* Mg2SnS4 [Cmc21]: GW (G0W0 from HSE06) computed band gap 2.07 eV; vs expt.: Mg2SnS4 (orthorhombic, Pnma): band gap 2.05 eV (approximate)
* TaFeGa5 [P4/mmm], (001)-plane biaxial strain: -1.5%: LDA volume 14.5 Å³ per atom
* HfZr2S2Te3Se [Cm], Cm-type order, 38% pairs of dissimilar atoms: r²SCAN density of states within about 0.4 eV of the Fermi level 0.197 states/eV per atom
* VSnS2Se2 [Pm], +1.5% biaxial strain in the (100) plane: rev-vdW-DF2 lattice constant a 5.671 Å, lattice constant b 3.579 Å, lattice constant c 6.576 Å, density 4.875 g/cm³, mean distance to the nearest neighbour 2.456 Å, shortest distance from Se to its first shell of neighbours 2.412 Å
* NiBr2 [Pa-3]: PET-OMat-S (machine-learned potential) (remark: not the ground state) shear modulus (Hill average) 23.22 GPa, Young's modulus (Hill average) 60.70 GPa, elastic constant C11 83.65 GPa, elastic constant C12 36.78 GPa, elastic constant C44 23.09 GPa, Poisson's ratio (Hill average) 0.307
* CrFe5Al4 [P4/mmm]: r²SCAN (remark: doubtful: the cell isn't fully relaxed) magnetic moment 0.19 μB per atom
* SnPtS2Te2 [P2/m], (001)-plane biaxial strain: -2.4%: SCAN computed band gap 0.00 eV
* C26H12Br4FeO2S12 [C2/c], (001)-plane biaxial strain: -1%: rVV10 density of states within about 0.4 eV of the Fermi level 0.115 states/eV per atom, spin polarisation near the Fermi level -40.70 %, largest spin moment on one atom 3.636 μB, energy relative to the unstrained cell 0.216 meV/atom, mean in-plane stress, positive in tension -0.213 GPa
* KGeO2H [Cmcm]: mBJ electron effective mass 2.22 electron masses
* La6IrO12 [R-3]: r²SCAN largest spin moment on one atom 1.652 μB
* Nb4GaC3 [P63/mmc], (0001)-plane biaxial strain: +1.6%: r²SCAN lattice constant a 3.203 Å, lattice constant c 23.62 Å, density 7.551 g/cm³, mean distance to the nearest neighbour 2.291 Å, shortest distance from Nb to its first shell of neighbours 2.181 Å, longest distance from Nb to its first shell of neighbours 2.276 Å
* BaIrRhO6 [P-31m]: GGA-PBEsol formation energy -1.34 eV per atom
* B2 RuAl [Pm-3m], (110)-plane biaxial strain: -1.6%: MACE-MPA-0 (machine-learned potential) volume 13.3 Å³ per atom; vs expt.: unstrained RuAl (Pm-3m): volume 13.39 Å³/atom (diffraction)
* Fe2Co5 [R-3m], on the lattice of Ru2Co5: GGA-PBEsol magnetic moment 1.92 μB per atom
* LiZrRhSi [F-43m]: GGA-PBEsol formation energy -0.82 eV per atom
* Mg2SnCdSe4 [C2/m]: GW (G0W0 from PBEsol) computed smallest direct gap 2.087 eV